We ran optB86b-vdW on Cl_Se in zinc-blende beryllium selenide (1 out of 27) (remark: doubtful: it includes the strain energy of another functional's geometry) and found that its ΔE_sub is 1.55 eV.

When MnFe2Ni3 (space group Pmmm) is calculated with MEAM (force field), the volume per atom is 11.6 A^3/atom.

In experiments on GaPO4 (P3121), the volume is 12.60 Å³/atom (173 K, diffraction). When berlinite-type gallium phosphate is calculated with DFT (LDA), the volume per atom is 12.3 A^3/atom.

We ran DFT-PBE on the (100) surface plane of MgNiF4 (space group Cmmm, no. 65) (film thickness 6.6 Å) and found that its conduction band minimum below the vacuum level is 6.37 eV.

When WTiO4 (space group I-4m2, no. 119) is calculated with DFT (LDA), the density of states within about 0.2 eV of the Fermi energy is 0.290 states/eV per atom, the polycrystalline shear modulus in the Voigt-Reuss-Hill approximation is 117.0 GPa, the Young's modulus E in the Hill approximation is 295.6 GPa, the elastic stiffness constant C11 is 716.8 GPa, the elastic stiffness constant C12 is 101.5 GPa and the elastic stiffness constant C13 is 46.18 GPa.

When Ti_Sc in ScRh3B (space group Pm-3m, no. 221) (x_Ti = 12.5%) is calculated with DFT-PBE, the density of states within about 0.4 eV of the Fermi energy is 0.506 states/eV per atom.

Measurements on WSSe (P3m1) find an optical gap of 1.84 eV (film, 1 layer, photoluminescence band centre). When a sheet of WSSe (space group P-3m1, no. 164) (3-layer-thick film) is calculated with HSE06@PBE, the calculated electronic band gap is 1.24 eV.

When a sheet of WMoTe4 (space group Pmma, no. 51) (2-layer-thick film) is calculated with rev-vdW-DF2, the conduction band minimum below the vacuum level is 3.98 eV.